First-principles data

At the DFT (r2SCAN) level, the Sc-Mg-Co compound Sc₁₂MgCo₅ (Immm) shows a volume per atom of 19.8 Å³/atom.
At the r2SCAN+U level, neptunium americium oxide (NpAm₆O₁₂) (R3̄) shows a volume per atom of 15.1 Å³/atom.
According to DFT (r2SCAN), Ca4Au3Ge (I4/mmm) has a volume per atom of 23.6 Å³/atom.
According to DFT (r2SCAN), the Ba-Sr-Zn compound BaSr₃Zn (C2/m) has a volume per atom of 49.9 Å³/atom.
At the r2SCAN+U level, U₂Cm₃O₁₀ (Cm) shows a volume per atom of 13.4 Å³/atom.
At the DFT (r2SCAN) level, YAgGa (C2/m) shows a volume per atom of 21.0 Å³/atom.
According to r2SCAN+rVV10, cesium actinium oxide (Cs₅AcO₄) (C2/m) has a volume per atom of 27.8 Å³/atom.
According to DFT (r2SCAN), the Ba-Pd-Zn-Ga compound Ba₂Pd₃ZnGa₄ (P4̄m2) has a volume per atom of 21.5 Å³/atom.
At the DFT (r2SCAN) level, radium strontium fluoride (RaSrF₄) (I4₁/amd) shows a volume per atom of 18.8 Å³/atom.
According to DFT (r2SCAN), Cs2Sb4O11 (C2/m) has a volume per atom of 16.2 Å³/atom. Measurements on it find a volume of 15.99 Å³/atom (diffraction).
At the r2SCAN+rVV10 level, calcium lanthanum selenide (CaLa₂Se₄) (Cmcm) shows a volume per atom of 30.1 Å³/atom.
According to DFT (r2SCAN), zirconium gold aluminum germanide (Zr₃AuAl₃Ge₂) (P6̄2m) has a volume per atom of 17.9 Å³/atom.
According to DFT (r2SCAN), titanium niobium gallium nitride (TiNbGaN) (P6̄m2) has a volume per atom of 13.4 Å³/atom.
At the DFT (r2SCAN) level, scandium gallium oxide (Sc₃GaO₆) (R3̄) shows a volume per atom of 11.4 Å³/atom.
At the DFT (r2SCAN) level, the Mg-Fe-Pt compound Mg₃FePt₄ (P4/mmm) shows a volume per atom of 15.2 Å³/atom.
According to DFT (r2SCAN), scandium cobalt silicide (Sc₄Co₇Si₆) (Im3̄m) has a volume per atom of 13.2 Å³/atom.
According to DFT (r2SCAN), the Nb-Co-Pt compound Nb₂Co₃Pt₂ (C2/m) has a volume per atom of 13.9 Å³/atom.
At the DFT (r2SCAN) level, chromium ruthenium silicide (CrRu₅Si₄) (P4/mmm) shows a volume per atom of 12.6 Å³/atom.
At the DFT (r2SCAN) level, barium bismuth oxide (Ba₃BiO₆) (R3̄) shows a volume per atom of 18.5 Å³/atom.
At the DFT (r2SCAN) level, rubidium barium tantalum oxide (RbBa₂TaO₅) (Immm) shows a volume per atom of 17.8 Å³/atom.
According to DFT (r2SCAN), Na₃SnSi₃O₉F (C2/m) has a volume per atom of 13.2 Å³/atom. When it is measured, the volume is 13.11 Å³/atom (273 K, diffraction).
According to r2SCAN+U, Fe₄GeO₈ (C2/m) has a volume per atom of 11.4 Å³/atom.
At the DFT (r2SCAN) level, FrRhH4 (C2/c) shows a volume per atom of 17.4 Å³/atom.
At the r2SCAN+rVV10 level, C8H14O2N2 (P-1) shows a volume per atom of 7.9 Å³/atom. When it is measured, the volume is 8.64 Å³/atom (296 K, diffraction).